Within LDA, Li2O (space group Fm-3m) is found to have a calculated largest energy gap near the Fermi level of 4.865 eV and a calculated energy gap between occupied and unoccupied states of 4.865 eV. Experiment gives it a band gap of 8.0 eV.
Within PET-OMat-S (machine-learned potential), a Sc-for-Nb substitution in YNbSi (space group P4/nmm, tetragonal) (substitution level 1/8) is found to have a substitutional energy of 0.16 eV.
Within LDA, a N-for-O substitution (site 1 of 3) in Mg5ZnO6 (space group R32, rhombohedral) (substitution level 1/24) is found to have a total spin magnetic moment of the cell of 0.999 μB and a highest spin moment of any atom of 0.455 μB.
Within r²SCAN, Ba2GeBi2 (010) (space group C2/m, monoclinic) (6.9-Å-thick slab) is found to have a γ_surf of 0.52 J/m².
Within HISS, the (110) surface of PtAu4Ag (space group Cmc21) (8.4 Å film) is found to have a calculated energy band gap of 0.00 eV.
Within TM, ScPd6Ga2 (110) (space group C2/m, monoclinic) (7.7-Å-thick slab) (remark: doubtful: it includes the strain energy of another functional's geometry) is found to have a γ_surf of 1.76 J/m².
Ag2CuSnSe4 (100) (space group I-42m, tetragonal) (14.2-Å-thick slab) was studied in LDA, where its DOS within ~0.2 eV of E_F equals 0.502 states/eV per atom.
MnPd3Zn4 (space group P4/mmm, tetragonal) was studied in r²SCAN, where its unit-cell edge length a equals 3.138 Å, its c equals 11.46 Å, its ρ equals 9.348 g cm⁻³, its average nearest-neighbour interatomic distance equals 2.629 Å and its mean Mn–neighbor distance (14 nearest neighbors) equals 2.816 Å.
BaVAs2O8 (100) (space group C2/m, monoclinic) (8.2-Å-thick slab) was studied in vdW-DF2, where its net magnetic moment μ equals 0.08 Bohr magnetons per atom.
Within PET-OMat-S (machine-learned potential), HfPd6Zn5 (space group Cmmm) is found to have a mean atomic volume of 15.1 Å^3/atom.
Within PBEsol, Co2NiIr2Al5 (space group Cm, monoclinic) is found to have a DOS within ~0.4 eV of E_F of 0.465 states/eV per atom, a spin polarization near E_F of 3.47 %, a highest spin moment of any atom of 0.374 μB and an alloy formation enthalpy from the C2/m parent compounds Co2Ni3Al5 and Co2Ir3Al5 of 13.75 meV atom⁻¹.
Within HSE06, ordered Cd0.8Hg0.2Se0.4Te0.6 (space group R3m, rhombohedral) is found to have a calculated energy band gap of 0.70 eV.
Within r²SCAN, Zn substituting for Al (site 2 of 8) in Zr3NbAl12 (space group P4mm) (1 in 24) is found to have a unit-cell edge length a of 3.973 Å, a c of 17.05 Å, an average bond length at the dopant site (12 nearest neighbors) of 2.837 Å and a volumetric strain based on volume per atom of -0.133 %.
ordered Ge0.4Si0.6C (space group P1, triclinic) was studied in r²SCAN, where its unit-cell edge length a equals 3.068 Å, its cell parameter along the b axis equals 4.496 Å and its c equals 8.542 Å.
Within r2SCAN+D3(BJ), ordered Cd0.2Zn0.8Se0.2Te0.8 (space group Imm2, orthorhombic) is found to have an electron effective mass m* of 0.11 m_e.
Within PBEsol, a neutral vacancy on the O sublattice (next to 2 Nb) in LiBa3Nb2O9 (space group P-3m1, trigonal) (simulation box of 45 atoms) is found to have a DOS within ~0.4 eV of E_F of 0.514 states/eV per atom.
Within HSE06+D3, As4O2SeS3 (space group Cm, monoclinic) is found to have a mean atomic volume of 19.7 Å^3/atom.
Within r²SCAN, Mg3Sc2SiO8 (space group Cm, monoclinic) is found to have a harmonic mean of the directional hole effective masses of 2.176 m_e.
Within PET-OMat-S (machine-learned potential), Be6Mn8Si6O24SeS (space group P23) (remark: not the ground state) is found to have a G_VRH of 42.10 GPa, an E_VRH of 112.2 GPa, an ω_max(Γ) of the simulation cell of 979.8 cm^-1, an alloy formation enthalpy from the P-43n parent compounds Be3Mn4Si3O12S and Be3Mn4Si3O12Se of 0.655 meV atom⁻¹, a Poisson's ratio (Voigt–Reuss–Hill average) of 0.332 and a v_L (polycrystal) of 7.212 km/s.
Zr5GaSn2 (100) (space group I4/mcm, tetragonal) (11.1-Å-thick slab) was studied in PBEsol, where its calculated energy band gap equals 0.00 eV.
MnNb2Ge (space group Ama2, orthorhombic) was studied in HSE06 (remark: doubtful: a missing or small moment may come from starting with too little spin, or none), where its E_f equals 0.18 eV/atom.
A neutral Ga-on-Pd antisite in Y2Pt3PdGa2 (space group P3m1, trigonal) (simulation box of 32 atoms) was studied in PBEsol, where its DOS within ~0.4 eV of E_F equals 0.465 states/eV per atom.
Within HSE06+D3, a sheet of NaAlP2Se6 (space group C2) (1 layer) is found to have a calculated min. direct gap of 3.255 eV.
A neutral As vacancy (site 1 of 2) in TaNb3As2P2 (space group C2) (32-atom cell) was studied in HSE06, where its DOS within ~0.4 eV of E_F equals 0.263 states/eV per atom.